Computed values

We ran AM05 on InGeBi [Cm] and found that its density of states within about 0.2 eV of the Fermi energy is 0.428 states/eV per atom. When RhIrSc3Ge [I4/mmm, #139] is calculated with DFT-r2SCAN, the density of states within about 0.4 eV of the Fermi energy is 0.368 states/eV per atom. We ran DFT-PBEsol on Ba2TaPt4Si3 [P-4m2] and found that its formation energy per atom is -0.73 eV/atom. We ran HSE06+D3(BJ) on SbSe [Imm2, #44] (under biaxial strain of -4.5% in the (010) plane, other dimensions fixed) and found that its computed band-gap energy is 0.00 eV. We ran DFT-PBEsol on MnAlSn [P4/nmm] (spins up-down-up-down) and found that its avg. NN distance rNN is 2.619 Å. We ran DFT-r2SCAN on Zr2As2Te [Immm, #71] and found that its average volume per atom is 26.5 Å3/atom. When Cr3K2CsTe6 [C2/m, #12] ((100)-layered antiferromagnetic order) is calculated with optPBE-vdW, the magnetization M is 0.00 μB per atom. We ran OFR2 on Cu2PtTa [Pmmn, #59] (remark: doubtful: it includes the strain energy of another functional's geometry) and found that its formation energy per atom is -0.28 eV/atom. We ran DFT-PBEsol on RuYF6 [R-3m] and found that its formation energy per atom is -2.60 eV/atom. In experiments on Ga (Cmcm), the volume is 18.63 Å³/atom (220 K, diffraction). When Ga [R-3m, #166] is calculated with DFT-r2SCAN, the average volume per atom is 21.7 Å3/atom. We ran DFT-PBEsol on MnFeIn [Pnma] (remark: without LO-TO splitting) and found that its maximum zone-center phonon frequency (no LO-TO splitting) is 255 cm-1. When Mn3P [P6_322, #182] is calculated with rMS-RPBEl (remark: not the ground state; doubtful: the cells may be in different spin or electronic states, so their differences needn't come from the stated change), the density of states within about 0.2 eV of the Fermi energy is 0.710 states/eV per atom, the spin polarization around the Fermi energy is 15.89 % and the maximum local spin moment is 2.077 Bohr magnetons. When Mg2HgS3 [P3m1, #156] is calculated with PET-OMat-S (machine-learned potential), the Voigt–Reuss–Hill shear modulus is 18.01 GPa, the Hill-averaged Young's modulus is 48.51 GPa, the C11 is 82.30 GPa, the C12 is 40.87 GPa, the C13 is 35.41 GPa and the C33 is 86.72 GPa. When CmS2 [P2_1/m, #11] (-1.6% [001] uniaxial strain) is calculated with DFT-PBEsol, the length of lattice vector a is 3.880 Å, the b-axis lattice constant is 3.855 Å, the lattice parameter c is 7.779 Å, the ρ_calc is 8.883 g/cc, the avg. NN distance rNN is 2.785 Å and the shortest Cm–neighbor distance in the first coordination shell is 2.811 Å. When Y3As2Bi [P-3m1] (P3m1 order with 33% unlike pairs) is calculated with MS-PBEl (remark: doubtful: a label or description may not fit the structure that was computed), the density of states within about 0.4 eV of the Fermi energy is 0.178 states/eV per atom. When Ga6InP7 [I-4m2, #119] (under biaxial strain of +2% in the (110) plane, other dimensions fixed) is calculated with DFT-PBEsol, the hole eff. mass (directional harmonic avg.) is 0.187 m_0, the strain energy is 8.736 meV/atom and the avg. in-plane stress (+ = tension) is 3.409 GPa. When Nb2HfBaO8 [P-3m1, #164] is calculated with DFT-r2SCAN, the hole eff. mass (directional harmonic avg.) is 2.856 m_0, the Voigt–Reuss–Hill shear modulus is 24.63 GPa, the Hill-averaged Young's modulus is 65.71 GPa, the C11 is 120.8 GPa and the C12 is 72.59 GPa. We ran DFT-PBEsol on Al7Cu2Ni3Co2 [Amm2, #38] (-2% isotropic strain within the (010) plane) and found that its density of states within about 0.4 eV of the Fermi energy is 0.379 states/eV per atom, its strain energy is 11.16 meV/atom and its avg. in-plane stress (+ = tension) is -7.834 GPa. We ran DFT-r2SCAN on Ti7Ni [Im-3m] and found that its density of states within about 0.2 eV of the Fermi energy is 1.895 states/eV per atom, its Voigt–Reuss–Hill shear modulus is 32.34 GPa, its Hill-averaged Young's modulus is 89.07 GPa, its C11 is 145.1 GPa, its C12 is 108.5 GPa and its C44 is 47.41 GPa. We ran DFT-r2SCAN on C10H12Cl2AgN4O2 [P-1, #2] (remark: doubtful: it includes the strain energy of another functional's geometry) and found that its formation energy per atom is -0.20 eV/atom. We ran MACE-MPA-0 (machine-learned potential) on CoMgC4N4Se4 [I-4, #82] and found that its lowest zone-center optical phonon frequency (negative if imaginary) is 35.84 cm-1. We ran MACE-MPA-0 (machine-learned potential) on PtFe3Zr8 [C222, #21] and found that its lowest zone-center optical phonon frequency (negative if imaginary) is 52.98 cm-1. We ran WC on Pd2MnGa [Fm-3m] (at 5 GPa) and found that its density of states within about 0.2 eV of the Fermi energy is 0.456 states/eV per atom, its avg. Fermi velocity vF is 6.851 10⁵ m/s, its spin polarization around the Fermi energy is -18.83 % and its maximum local spin moment is 4.099 Bohr magnetons. We ran PBEsol+SOC on FeBaSbO6 [P312, #149] ((0001)-layered antiferromagnetic order) (remark: doubtful: it includes the strain energy of another functional's geometry) and found that its E − EFM (reference started ferromagnetic) is -2.65 meV per Fe atom.